[r2SCAN] AgCr8O13 [R-3, no. 148]: magnetic moment = 1.0 μ_B/atom
[LAK] IrRuNa4O6 [C2, no. 5], uniaxial [100] strain of +1.5%: magnetic moment = 0.2 μ_B/atom
[PBE] NiCoO2 [P2/m, no. 10]: magnetic moment = 0.0 μ_B/atom
[PBEsol] Ti2NiMgO6 [R3, no. 146], +2% (0001) biaxial strain, out-of-plane dimension fixed: magnetic moment = 0.2 μ_B/atom
[PBE] Cu16Fe7Lu6 [Fm-3m, no. 225]: magnetic moment = 0.5 μ_B/atom
[PBE] NiFe2B3 [Cmcm, no. 63]: magnetic moment = 0.2 μ_B/atom
[PBE] Fe [I4/mmm], +4.5% shear strain between [100] and [001]: magnetic moment = 0.0 μ_B/atom; vs expt.: Fe (bct, I4/mmm): saturation moment per atom 2.2 μB (40 K, 0.8 nm film on MgO(001), Au capped, polarised neutron reflection)
[HSE06] nickelous oxide (NiO), nanosheet: magnetic moment = 0.0 μ_B/atom
[PBE] NiSnPF [P4/mmm, no. 123], 8 GPa: magnetic moment = 0.2 μ_B/atom
[r2SCAN] Ga3Mn2NaO8 [Pmna, no. 53]: magnetic moment = 0.0 μ_B/atom
[PBE+U] VCoAg2O4 [P2/c, no. 13]: magnetic moment = 0.5 μ_B/atom
[PBEsol] TaEr [P-6m2, no. 187]: magnetic moment = 1.3 μ_B/atom
[PBE] CrMnO3 [R3, no. 146]: magnetic moment = 0.2 μ_B/atom
[rev-vdW-DF2] WVS2Se2 [P3m1], +2.4% biaxial strain in the (0001) plane: magnetic moment = 0.1 μ_B/atom
[rev-vdW-DF2] MnOF [Pnma, no. 62], (100) biaxial strain, ε = -1.5%: magnetic moment = 1.3 μ_B/atom
[PBEsol] MnCd3O4 [Pm-3m, no. 221], uniaxial [001] strain of -4.5%: magnetic moment = 0.0 μ_B/atom
[r2SCAN] FeZn2Si [Fm-3m, no. 225] (remark: not the ground state): magnetic moment = 0.5 μ_B/atom
[PBE] Tl5Mn2Ge5 [Cmcm, no. 63]: magnetic moment = 0.0 μ_B/atom
[LDA+U] amakinite (H2FeO2): magnetic moment = 0.8 μ_B/atom
[PBE+U] CuV4O11 [Cm]: magnetic moment = 0.1 μ_B/atom
[LDA] WMn3P2As2 [Pm, no. 6], (001) biaxial strain, ε = +3.6%: magnetic moment = 0.7 μ_B/atom
[PBE] Lu2FeLaO6 [Amm2, no. 38]: magnetic moment = 0.5 μ_B/atom
[PBE] Fe3Se4 [C2/m], spins ferromagnetic: magnetic moment = 0.4 μ_B/atom; vs expt.: Fe3Se4 (C2/m): saturation moment per atom 0.1286 μB (powder, experimental value quoted from Lambert-Andron 1969)
[PBE] NiGeC [F-43m], on the lattice of NiSiC: magnetic moment = 0.0 μ_B/atom